PBEsol gives Ba2Ag4Sn2SeS5Te2 (space group P1) a lattice constant a of 7.045 Å, a lattice constant b of 7.367 Å, a lattice constant c of 8.287 Å, a density of 5.569 g/cm³ and a mean distance to the nearest neighbour of 2.572 Å. r2SCAN predicts that PdAg6 (space group R-3m) (at a pressure of 10 GPa) has a lattice constant a of 4.474 Å, a lattice constant c of 19.19 Å, a density of 11.29 g/cm³, a mean distance to the nearest neighbour of 2.726 Å and a mean distance from the Pd site to its 8 nearest neighbours of 2.737 Å. r2SCAN predicts that MgVF6 (space group C2/m) (under biaxial strain of -2% in the (100) plane) has a lattice constant a of 17.18 Å, a lattice constant b of 5.338 Å, a lattice constant c of 7.348 Å, a density of 3.091 g/cm³, a mean distance to the nearest neighbour of 1.820 Å and a shortest distance from F to its first shell of neighbours of 1.758 Å. r2SCAN predicts that In5PSb4 (space group I-4) (at 3 GPa) has a lattice constant a of 9.960 Å, a lattice constant c of 6.307 Å, a density of 5.797 g/cm³ and a mean distance to the nearest neighbour of 2.655 Å. r2SCAN predicts that In4GaSb2As3 (space group Cm) (under biaxial strain of -1% in the (100) plane) has a lattice constant a of 22.89 Å, a lattice constant b of 4.343 Å, a lattice constant c of 6.145 Å, a density of 5.625 g/cm³, a mean distance to the nearest neighbour of 2.606 Å and a shortest distance from Sb to its first shell of neighbours of 2.645 Å. HSE06+D3 predicts that InGaO3 (space group Cmc21) (under biaxial strain of +2% in the (010) plane) has a lattice constant a of 3.314 Å, a lattice constant b of 14.83 Å, a lattice constant c of 5.260 Å, a density of 5.974 g/cm³, a mean distance to the nearest neighbour of 1.915 Å and a shortest distance from In to its first shell of neighbours of 2.130 Å. PBEsol gives FeCo2PtN (space group P4/mmm) (at 6 GPa) a lattice constant a of 3.713 Å, a lattice constant c of 3.788 Å, a density of 12.17 g/cm³, a mean distance to the nearest neighbour of 2.018 Å, a shortest distance from Co to its first shell of neighbours of 1.856 Å and a longest distance from Co to its first shell of neighbours of 1.856 Å. r2SCAN predicts that Ni2Cu2Al3 (space group I4mm) (under biaxial strain of -1.2% in the (001) plane) has a lattice constant a of 2.885 Å, a lattice constant c of 20.18 Å, a density of 6.436 g/cm³, a mean distance to the nearest neighbour of 2.473 Å, a shortest distance from Al to its first shell of neighbours of 2.408 Å and a longest distance from Al to its first shell of neighbours of 3.106 Å. r2SCAN gives NiIrGe2 (space group P21/c) a lattice constant a of 6.851 Å, a lattice constant b of 6.117 Å, a lattice constant c of 5.528 Å, a density of 11.36 g/cm³, a mean distance to the nearest neighbour of 2.398 Å and a β of the conventional cell of 90.22 °. r2SCAN predicts that LiMnPO (space group Pmma) has a lattice constant a of 5.528 Å, a lattice constant b of 3.078 Å, a lattice constant c of 6.213 Å, a density of 3.420 g/cm³ and a mean distance to the nearest neighbour of 2.008 Å. HSE06 gives Cu2InAlS2Se2 (space group P1) (at a pressure of 4.5 GPa) a lattice constant a of 5.478 Å, a lattice constant b of 5.481 Å, a lattice constant c of 6.675 Å, a density of 4.980 g/cm³, a mean distance to the nearest neighbour of 2.306 Å and a shortest distance from Al to its first shell of neighbours of 2.240 Å. r2SCAN predicts that Cu3Se2 (space group R32) has a lattice constant a of 6.264 Å, a lattice constant c of 7.421 Å, a density of 6.887 g/cm³, a mean distance to the nearest neighbour of 2.458 Å, a shortest distance from Cu to its first shell of neighbours of 2.458 Å and a longest distance from Cu to its first shell of neighbours of 2.672 Å. In the lab, Cu3Se2 (umangite, P-421m) shows a density of 6.59 g/cm³ (X-ray density). HSE06 gives rhombohedral BaBiO3 (-3% [0001] uniaxial strain) a lattice constant a of 6.226 Å, a lattice constant c of 14.48 Å, a density of 8.080 g/cm³, a mean distance to the nearest neighbour of 2.246 Å, a shortest distance from Bi to its first shell of neighbours of 2.105 Å and a longest distance from Bi to its first shell of neighbours of 2.300 Å. As measured, unstrained BaBiO3 (R-3) has a = 6.173, c = 15.015 Å (diffraction). As measured, unstrained BaBiO3 (orthorhombic) has a density of 7.88 g/cm³. r2SCAN gives ScZrTaO6 (space group P42nm) (at a pressure of 20 GPa) a lattice constant a of 4.658 Å, a lattice constant c of 9.378 Å, a density of 6.742 g/cm³, a mean distance to the nearest neighbour of 1.972 Å, a shortest distance from Zr to its first shell of neighbours of 2.027 Å and a longest distance from Zr to its first shell of neighbours of 2.070 Å. r2SCAN gives LaLuV2O8 (space group I-4m2) a lattice constant a of 7.251 Å, a lattice constant c of 6.389 Å, a density of 5.376 g/cm³, a mean distance to the nearest neighbour of 1.823 Å, a shortest distance from La to its first shell of neighbours of 2.393 Å and a longest distance from La to its first shell of neighbours of 2.541 Å. PBEsol gives HgTe (space group P63/mmc) a lattice constant a of 4.854 Å, a lattice constant c of 6.577 Å, a density of 8.122 g/cm³, a mean distance to the nearest neighbour of 2.802 Å and a shortest distance from Hg to another atom of 2.802 Å. Experimentally, HgTe (zincblende, F-43m) has a density of 8.07 g/cm³.